DFT-PBEsol gives orthorhombic Al5 Ni1 Rh6 [Cmmm] a lattice constant a of 4.187 Å, a lattice constant b of 12.56 Å and a lattice constant c of 5.913 Å.
DFT (r2SCAN) gives rhombohedral Al1 Cu2 Pt2 [R3̄m] a lattice constant a of 2.728 Å and a lattice constant c of 32.10 Å.
hybrid DFT (HSE06) predicts that monoclinic Al2 Ga3 P4 Sb1 [C2] has a lattice constant a of 5.595 Å, a lattice constant b of 28.02 Å, a lattice constant c of 3.955 Å, a density of 3.852 g/cm³, a mean distance to the nearest neighbour of 2.405 Å and a mean distance from P to its 4 nearest neighbours of 2.387 Å.
DFT (r2SCAN) predicts that As substituting for Te (site 1 of 3) in CuHg2AlTe4 [Pmn21] (6.25% As) has a lattice constant a of 8.757 Å, a lattice constant b of 7.681 Å, a lattice constant c of 7.294 Å, a mean distance from the doped site to its 4 nearest neighbours of 2.479 Å and a change in volume per atom of -1.646 %.
Measurements on WSe2 (P63/mmc) find a = 3.287, c = 12.983 Å (2H hexagonal, powder, 300 K, synchrotron XRD). r2SCAN+rVV10 gives 2H-WSe₂ a lattice constant a of 3.300 Å and a lattice constant c of 13.15 Å.
DFT (r2SCAN) gives Au_Zn in tetragonal Hg1 Mg2 S4 Zn1 [I4̄2m] (1 in 5) a lattice constant a of 5.693 Å, a lattice constant c of 11.24 Å, a mean distance from the doped site to its 4 nearest neighbours of 2.473 Å and a change in volume per atom of 0.802 %.
DFT (r2SCAN) predicts that monoclinic Cr1 Cs2 Cu2 Te4 [C2/m] has a lattice constant a of 15.81 Å, a lattice constant b of 4.149 Å, a lattice constant c of 8.835 Å, a density of 5.769 g/cm³, a mean distance to the nearest neighbour of 2.907 Å and a β of the conventional cell of 108.4 °.
DFT-PBEsol predicts that monoclinic Co2 Ni6 Pd1 [C2/m] has a lattice constant a of 7.888 Å, a lattice constant b of 3.503 Å, a lattice constant c of 7.496 Å, a density of 9.741 g/cm³, a mean distance to the nearest neighbour of 2.439 Å and a β of the conventional cell of 108.4 °.
DFT (r2SCAN) gives Co_Pt in B20 PtAl [P2₁3] (1 in 32) a lattice constant a of 4.871 Å, a mean distance from the doped site to its 7 nearest neighbours of 2.549 Å and a change in volume per atom of -0.497 %.
DFT (r2SCAN) gives Y3Zr3TaN8 [R-3m] a lattice constant a of 6.517 Å and a lattice constant c of 16.55 Å.
DFT (r2SCAN) predicts that Br_Se (5-fold site) in triclinic Ba1 Bi1 Se3 [P1̄] (1 in 18) has a lattice constant a of 6.000 Å, a lattice constant b of 8.029 Å, a lattice constant c of 8.169 Å, a mean distance from the doped site to its 5 nearest neighbours of 3.317 Å and a change in volume per atom of -0.431 %.
DFT-PBEsol gives Ge_Si in tetragonal Fe2 Si2 Tb1 [I4/mmm] (1 in 10) (remark: not the ground state) a lattice constant a of 3.911 Å, a lattice constant c of 9.437 Å, a mean distance from the doped site to its 5 nearest neighbours of 2.346 Å and a change in volume per atom of 0.710 %.
DFT (r2SCAN) gives Si substituting for Ge in Mg2AgGeTe4 [I-42m] (1 in 5) a lattice constant a of 6.504 Å, a lattice constant c of 12.57 Å, a mean distance from the doped site to its 4 nearest neighbours of 2.557 Å and a change in volume per atom of -0.264 %.
DFT-PBEsol gives Sb substituting for Si in Fe2Si [P-3m1] (1 in 12) a lattice constant a of 3.912 Å, a lattice constant c of 4.823 Å, a mean distance from the doped site to its 8 nearest neighbours of 2.475 Å and a change in volume per atom of 2.488 %.
DFT (r2SCAN) predicts that Sb_Cd in tetragonal Cd1 Cr2 S4 [I4₁/amd] (1 in 4) has a lattice constant a of 7.338 Å, a lattice constant c of 10.32 Å, a mean distance from the doped site to its 4 nearest neighbours of 2.585 Å and a change in volume per atom of 2.166 %.
DFT (r2SCAN) predicts that Ge_As in cubic As4 Pa3 [I4̄3d] (1 in 16) has a lattice constant a of 8.565 Å, a mean distance from the doped site to its 9 nearest neighbours of 3.049 Å and a change in volume per atom of 0.092 %.